Calculated properties

With DFT (PBE), we obtain for an aluminum atom occupying a silicon lattice site in ordered Ge<sub>0.75</sub>Si<sub>0.25</sub> [P-4m2] (substituted fraction x = 1/8) a lattice constant a of 4.030 Å, a c-axis length of 5.696 Å, a ⟨d<sub>NN</sub>⟩ (dopant site, 4-fold coordination) of 2.485 Å and a lattice volume change on a per-atom basis of 0.695 %. With DFT (PBE), we obtain for a barium atom occupying a cesium lattice site in vacancy-ordered double perovskite Cs<sub>2</sub>SnCl<sub>6</sub> (substituted fraction x = 1/8) a lattice constant a of 10.61 Å, a ⟨d<sub>NN</sub>⟩ (dopant site, 12-fold coordination) of 3.529 Å and a lattice volume change on a per-atom basis of -3.518 %. Calculations on Mg substituting for Ti (site 2 of 3) in Ti4Mo4C5 [Cm] (1 in 8) with DFT (PBE) yield a lattice constant a of 10.39 Å, a b of 6.127 Å, a c-axis length of 6.041 Å, a ⟨d<sub>NN</sub>⟩ (dopant site, 3-fold coordination) of 2.286 Å and a lattice volume change on a per-atom basis of 0.835 %. With rev-vdW-DF2, we obtain for CuSnO<sub>2</sub> [P4mm] a lattice constant a of 3.828 Å, a c-axis length of 4.369 Å, a theoretical density of 5.558 g/cc, an average nearest-neighbor distance of 2.025 Å and an average interlayer spacing of 4.369 Å. With DFT (PBE), we obtain for Pb substituting for Al (site 1 of 4) in TaTiAl8 [P2/m] (1 in 32) a lattice constant a of 5.186 Å, a b of 2.960 Å, a c-axis length of 11.31 Å, a ⟨d<sub>NN</sub>⟩ (dopant site, 12-fold coordination) of 3.017 Å and a lattice volume change on a per-atom basis of 1.948 %. Calculations on VTeSe [P3m1] with PBE+D3(BJ) yield a lattice constant a of 3.442 Å, a c-axis length of 6.184 Å, a theoretical density of 6.740 g/cc, an average nearest-neighbor distance of 2.542 Å and an average interlayer spacing of 6.184 Å. Calculations on TiHfCN [R3m] with r2SCAN meta-GGA yield a lattice constant a of 3.145 Å and a c-axis length of 15.35 Å. With DFT (PBE), we obtain for Hf<sub>4</sub>C<sub>3</sub>N [P4/mmm] (+1.6% biaxial strain in the (001) plane) a lattice constant a of 4.693 Å and a c-axis length of 4.589 Å. Calculations on a tantalum atom occupying a tin lattice site in TiSnO<sub>4</sub> [I-4m2] (substituted fraction x = 1/5) with DFT (PBE) yield a lattice constant a of 3.898 Å, a c-axis length of 10.29 Å, a ⟨d<sub>NN</sub>⟩ (dopant site, 6-fold coordination) of 1.994 Å and a lattice volume change on a per-atom basis of -0.379 %. Calculations on ordered SnSe<sub>0.5</sub>S<sub>0.5</sub> [C2/m] with DFT (PBEsol) yield a lattice constant a of 7.166 Å, a b of 4.136 Å, a c-axis length of 7.145 Å, a theoretical density of 5.798 g/cc, an average nearest-neighbor distance of 2.901 Å and an average distance from S to its 6 nearest neighbors of 2.881 Å. With DFT (PBEsol), we obtain for a (001) slab of WMo<sub>2</sub>Si<sub>6</sub> (approximately 10 Å in thickness, {100}-oriented with respect to the parent tetragonal axes) a lattice constant a of 3.196 Å, a b of 7.821 Å, an average nearest-neighbor distance of 2.552 Å and a thickness between the outermost atoms of 7.881 Å. With DFT (PBEsol), we obtain for a germanium atom occupying a gallium lattice site in GaAl<sub>2</sub>P<sub>3</sub> [P3m1] (doped with 11.1% germanium) a lattice constant a of 3.863 Å, a c-axis length of 9.438 Å, a ⟨d<sub>NN</sub>⟩ (dopant site, 4-fold coordination) of 2.367 Å and a lattice volume change on a per-atom basis of -0.141 %. With DFT (PBE), we obtain for a silicon atom occupying an iodine lattice site (site 4 of 4) in triclinic KIO<sub>3</sub> (doped with 25% silicon) a lattice constant a of 7.715 Å, a b of 7.699 Å, a c-axis length of 7.708 Å and a lattice volume change on a per-atom basis of 1.365 %. Calculations on Al<sub>2</sub>PBi [R3m] with DFT (PBE) yield a lattice constant a of 4.199 Å, a c-axis length of 20.78 Å, a theoretical density of 4.615 g/cc, an average nearest-neighbor distance of 2.490 Å and an average distance from P to its 4 nearest neighbors of 2.481 Å. With PBE+D3(BJ), we obtain for a silicon atom occupying a gallium lattice site (site 5 of 8) in ordered GaSe<sub>0.625</sub>S<sub>0.375</sub> [P3m1] (doped with 4.17% silicon) a lattice constant a of 3.700 Å, a c-axis length of 31.24 Å, a ⟨d<sub>NN</sub>⟩ (dopant site, 4-fold coordination) of 2.378 Å and a lattice volume change on a per-atom basis of -0.558 %. With DFT (PBE), we obtain for HfSnS4 [Imma] a lattice constant a of 7.324 Å, a b of 7.428 Å, a c-axis length of 10.62 Å, a theoretical density of 4.893 g/cc, an average nearest-neighbor distance of 2.567 Å and an average distance from Sn to its 6 nearest neighbors of 2.605 Å. With DFT (PBEsol), we obtain for a platinum atom occupying a nickel lattice site in Nb<sub>4</sub>NiSi [P4/mcc] (substituted fraction x = 1/4) a lattice constant a of 6.197 Å, a c-axis length of 4.955 Å, a ⟨d<sub>NN</sub>⟩ (dopant site, 10-fold coordination) of 2.637 Å and a lattice volume change on a per-atom basis of 1.737 %. With PBE+D3(BJ), we obtain for Bi<sub>3</sub>Sb<sub>3</sub>SeTe<sub>8</sub> [P1] a lattice constant a of 4.299 Å, a b of 10.29 Å and a c-axis length of 11.38 Å. Calculations on ordered W<sub>0.75</sub>Mo<sub>0.25</sub>Si<sub>2</sub> [P2/m] with DFT (PBEsol) yield a lattice constant a of 4.518 Å, a b of 4.530 Å and a c-axis length of 7.834 Å. Calculations on an arsenic atom occupying a germanium lattice site (site 4 of 5) in Ge<sub>5</sub>Sn<sub>7</sub> [Pmm2] (doped with 20% arsenic) with DFT (PBEsol) yield a lattice constant a of 4.362 Å, a b of 4.542 Å, a c-axis length of 18.08 Å, a ⟨d<sub>NN</sub>⟩ (dopant site, 4-fold coordination) of 2.601 Å and a lattice volume change on a per-atom basis of 0.837 %. With DFT (PBEsol), we obtain for La<sub>2</sub>Ni<sub>2</sub>In [P4/mbm] a lattice constant a of 7.508 Å and a c-axis length of 3.825 Å. In experiments on it, a = 7.645, c = 3.891 Å (tetragonal Mo2FeB2 type, single crystal, powder XRD). Calculations on InTe [Fm-3m] with DFT (PBEsol) yield a lattice constant a of 6.160 Å. As measured, InTe (Fm-3m) has a = 6.154 Å. With rev-vdW-DF2, we obtain for WSSe [P-6m2] a lattice constant a of 3.233 Å and a c-axis length of 12.75 Å. With DFT (PBE), we obtain for ordered WGe<sub>0.4</sub>Si<sub>1.6</sub> [C2/m] a lattice constant a of 8.589 Å, a b of 3.254 Å, a c-axis length of 15.27 Å and a lattice angle β of the conventional cell of 99.12 °.